Simulation summary

At the HSE06, as a correction to r²SCAN+rVV10 level, the (11-1) surface of Ga(OH)2F (P-1) (against: InP) (remark: about 0.5 eV less on a face of like energy) shows an ionization potential from the HSE06 hybrid functional of 10.13 eV and an E_vac − EC (HSE06) of 4.21 eV.

At the r²SCAN+rVV10 level, the (001) Rh2SnAs surface (#31) shows a surface formation energy of 1.75 J/m^2.

At the r²SCAN+rVV10 level, CsSnSe2S (#2) shows a modulus of elasticity in shear of 10 GPa and a Young's modulus E of 26 GPa.

At the the study of adsorption in HSE06 (starting from r²SCAN's structures) level, the (331) surface of Li2IrO3 (C2/m) (slab: large) shows a ΔE_ads(CO) at the HSE06 level of -2.35 eV.

According to DFT-r2SCAN, CaMgInSiAs (P3m1) has a formation energy of -0.67 eV atom⁻¹.

At the r²SCAN+U level, Hf3W2(PO4)6 (R3) shows a formation energy of -2.77 eV atom⁻¹.

At the r²SCAN+rVV10 level, YAl3N4 (#8) shows a bulk modulus of 170 GPa.

At the DFT-r2SCAN level, the (0001) Mo3N4 surface (#186) shows a surface formation energy of 0.07 J/m^2.

According to r²SCAN+rVV10, the (301) BaLa2Te4 surface (#122) has a surface formation energy of 0.70 J/m^2.

According to DFT-r2SCAN, the (11-2) Ba2Pd3PtTl2In2 surface (#6) has a surface formation energy of 0.68 J/m^2.

At the RPBE level, the (121) La11Se8S8 surface (#81) shows a RPBE-calculated nitrogen adsorption energy ΔE_N* of 0.24 eV.

At the DFT-r2SCAN level, the (110) Ni20Sn3B6 surface (#225) (non-spin-polarized) shows an E_vac − EF of 4.79 eV.

At the DFT-r2SCAN level, the (10-1) barium monogermanide surface (#14) shows a surface formation energy of 0.55 J/m^2.

At the r²SCAN+rVV10 level, the (20-1) surface of Tl2CuVSe4 (C2) shows a surface formation energy of 0.23 J/m^2.

According to DFT-r2SCAN, RuIr2B2 (#194) has a crystallographic density Dx of 15.07 g/cm^3, an energy above the convex hull of competing phases of 52 meV atom⁻¹, a cohesive energy of 6.81 eV atom⁻¹ and a total density of states (TDOS) at EF of 0.57 per eV per atom.

At the DFT-r2SCAN level, a neutral N-site vacancy in ThHf5N8 (#212) (N-rich) shows a formation energy E_f of 3.63 eV.

At the DFT-HSE06 level, chalcopyrite zinc tin arsenide (#122) shows an atomic volume of 25.5 Å³/atom. As measured, it has a volume of 25.04 Å³/atom (diffraction).

At the DFT-HSE06 level, SrIrO4 (#62) shows a calculated Eg^dir of 1.39 eV.

According to r²SCAN+rVV10, the (0001) KAc2SbTe2 surface (#164) has a VBM depth below vacuum of 2.49 eV.

At the DFT-HSE06 level, ScBr2 (#194) shows a calculated band gap Eg of 0.82 eV.

According to DFT-r2SCAN, rutile hafnia has a bulk modulus of 227 GPa. In the lab, HfO2 (PbCl2 type, Pnma) shows a bulk modulus of 340 GPa.

According to r²SCAN+rVV10, K3InSb2 (P21/c) has an atomic volume of 34.7 Å³/atom.

According to an estimate of Ce³⁺'s light (PBEsol ΔSCF and a learned potential's force constants, scaled to measurement), NaAcN2H2 (#8) has an estimated photon energy of 5d → 4f emission from trivalent cerium of 2.21 eV.

According to r²SCAN+rVV10, the (10-17) ordered SrTe0.2Se0.8 surface (#166) has a surface formation energy of 0.62 J/m^2.

At the r²SCAN+rVV10 level, Dy2NCl3 (Pbcn) shows a formation energy of -2.55 eV atom⁻¹.

At the r²SCAN+U ΔSCF, scaled to measurement level, NaLiCaI4 (#62) shows a predicted lowest Ce³⁺ 4f → 5d excitation energy of 3.23 eV.

According to DFT-r2SCAN, Sc2AsTe (#166) has a surface energy weighted by Wulff facet area fractions of 0.59 J/m^2, a largest {hkl} Wulff area fraction of 97 %, a degree of flatness of the equilibrium particle shape of 1, an elongation of the Wulff polyhedron of 1.02, a particle sphericity from the Wulff construction of 0.81 and a formation energy ΔEf for a 5 nm crystallite of -1.385 eV atom⁻¹.

At the DFT-r2SCAN level, calcium scandate (#62) shows a modulus of elasticity in shear of 92 GPa and a Young's modulus E of 231 GPa.

At the DFT-r2SCAN level, Sc3Ga4Al7 (#12) shows a formation energy of -0.38 eV atom⁻¹.

According to r²SCAN+rVV10, vanadium arsenide (#109) has a bulk modulus of 111 GPa.

According to DD-r²SCANH with spin-orbit coupling, SrCa2GeS4 (#6) has a calculated band gap Eg of 2.20 eV.

At the r²SCAN+rVV10 level, Cs3Ga13As10 (#200) shows a modulus of elasticity in shear of 38 GPa and a Young's modulus E of 94 GPa.